| Compound | Symmetry | Case | measured | Method | Remark | Result |
|---|---|---|---|---|---|---|
| PbBiFeTiO6 | Imm2 | - | - | DFT-PBEsol | - | cell volume per atom 13 Å³ per atom |
| ordered Hf0.5Ti0.5O2 | P2_1 | biaxial ε∥ = -1.6%, (001) plane | - | DFT-PBEsol | - | first-shell Hf bond distance (max.) 2.223 Å; εzz (z normal to the (001) plane) 1.391 % |
| TeSe5 | P1 | -3% uniaxial strain parallel to [001] | - | DFT-PBEsol | - | cell volume per atom 25 Å³ per atom |
| Sc7InN8 | C2/m | +0.5% biaxial strain in the (010) plane | - | DFT-PBE | - | cell volume per atom 12 Å³ per atom |
| Ga2Al2P3Sb | Pm | - | - | GFN1-xTB (tight binding) | - | Voigt–Reuss–Hill shear modulus 33.99 GPa; VRH Young's modulus 87.56 GPa; Hill-averaged Poisson ratio 0.288; estimated Vickers hardness (empirical correlation) 5.133 GPa; aggregate compressional wave velocity VP 5.557 km/s; speed of sound (shear waves, polycrystal) 3.033 km/s |
| fcc aluminum | - | - | volume 16.60 Å³/atom (diffraction) | DFT-r2SCAN | - | cell volume per atom 16 Å³ per atom |
| Li2AuGa | F-43m | under 10 GPa | - | DFT (LDA) | - | theoretical bandgap 0.0 eV |
| cubic perovskite caesium cadmium chloride | - | - | CsCdCl3 (P63/mmc): optical gap 4.75 eV (optical absorption) | MS2 | - | theoretical bandgap 2.2 eV |
| chromium(VI) oxide (CrO3) | Ama2 | - | optical gap 2.0 eV (crystalline) | GW (G₀W₀@PBE) | doubtful: the step to a band edge, which was taken from another method's bands, may not hold here | theoretical bandgap 4.0 eV |
| Ag5CuSn2 | Pmm2 | +1% uniaxial strain parallel to [010] | - | PBEsol+D3 | - | density of electronic states g(E) within roughly 0.2 eV on either side of the Fermi level 0.277 states/eV per atom |
| ScLuF6 | P2/m | - | - | DFT-PBE | - | Voigt–Reuss–Hill shear modulus 33.98 GPa; VRH Young's modulus 90.82 GPa; Hill-averaged Poisson ratio 0.336; aggregate compressional wave velocity VP 5.162 km/s; speed of sound (shear waves, polycrystal) 2.564 km/s |
| palmierite-type Ba3Nb2O8 | R-3m | +4.5% uniaxial strain along [1-100], other dimensions held | - | DFT-r2SCAN | - | average nearest-neighbor distance ⟨dNN⟩ 2.038 Å; shortest bond length from Ba to its first coordination sphere 2.585 Å; first-shell Ba bond distance (max.) 2.830 Å |
| Fe5Ni3 | C222 | - | - | EAM (force field) | doubtful: it relaxed to a cell whose proportions differ from the given one's by over 8% | lowest ω_opt(Γ) (< 0 if imaginary) -85.42 cm⁻¹ |
| CaSrTi2O6 | Pmm2 | +0.75% uniaxial strain along [100] | - | rigid-ion Morse (force field) | doubtful | ΔE vs. the undeformed cell 0.387 meV/atom; σ (uniaxial, tension positive) 1.390 GPa |
| CoPtNi2 | Pmm2 | - | - | SevenNet-0 (machine-learned potential) | - | Voigt–Reuss–Hill shear modulus 70.07 GPa; VRH Young's modulus 190.6 GPa; Hill-averaged Poisson ratio 0.360; aggregate compressional wave velocity VP 5.022 km/s; speed of sound (shear waves, polycrystal) 2.350 km/s; Debye temperature from elastic wave velocities 342.6 K |
| strontium titanium oxide (SrTiO3) | P4mm | at the lattice parameters of BaTiO3 | unstrained SrTiO3 (Pm-3m): band gap 3.2 eV (bulk) | GW (G₀W₀@LDA) | - | theoretical bandgap 3.6 eV |
| CdI2-type magnesium iodide | - | biaxial ε∥ = -1.2%, (0001) plane | - | PBE+D3(BJ) | - | harmonic mean of the directional hole effective masses 0.694 mₑ; ΔE vs. the undeformed cell 1.922 meV/atom; average in-plane stress (tensile positive) -0.760 GPa |
| orthorhombic lanthanum tantalate | - | biaxial ε∥ = +1.5%, (001) plane | unstrained LaTaO4 (Cmc21): volume 13.70 Å³/atom (diffraction) | DFT-PBE | - | cell volume per atom 14 Å³ per atom |
| V2OTeI2 | P4mm | - | - | r2SCAN+rVV10 | - | unit cell dimension a 3.869 Å; length of lattice vector c 9.163 Å; D_calc 6.045 g cm⁻³; average nearest-neighbor distance ⟨dNN⟩ 2.527 Å; shortest bond length from V to its first coordination sphere 1.951 Å; first-shell V bond distance (max.) 1.951 Å |
| TaNbV2N4 | Pmm2 | +3% biaxial strain in the (001) plane, other dimensions held | - | DFT-r2SCAN | doubtful | density of electronic states g(E) within roughly 0.2 eV on either side of the Fermi level 0.078 states/eV per atom |
| ordered Mg0.25Cd0.25Zn0.5Te | Cm | biaxial ε∥ = +2.25%, (001) plane | - | DFT-PBE | - | first-shell Te bond distance (max.) 2.885 Å; εzz (z normal to the (001) plane) -2.199 % |
| orthorhombic perovskite strontium zirconium oxide | Pnma | -1.5% uniaxial strain parallel to [010] | - | rev-vdW-DF2 | - | CBM effective mass 0.66 mₑ |
| AlB3N4 | Imm2 | under 2 GPa | - | PBE+D4 | doubtful | harmonic mean of the directional hole effective masses 1.124 mₑ |
| TaSnS2Se2 | - | sheet | - | rSCAN | doubtful: it includes the strain energy of another functional's geometry | E_f -0.7 eV per atom |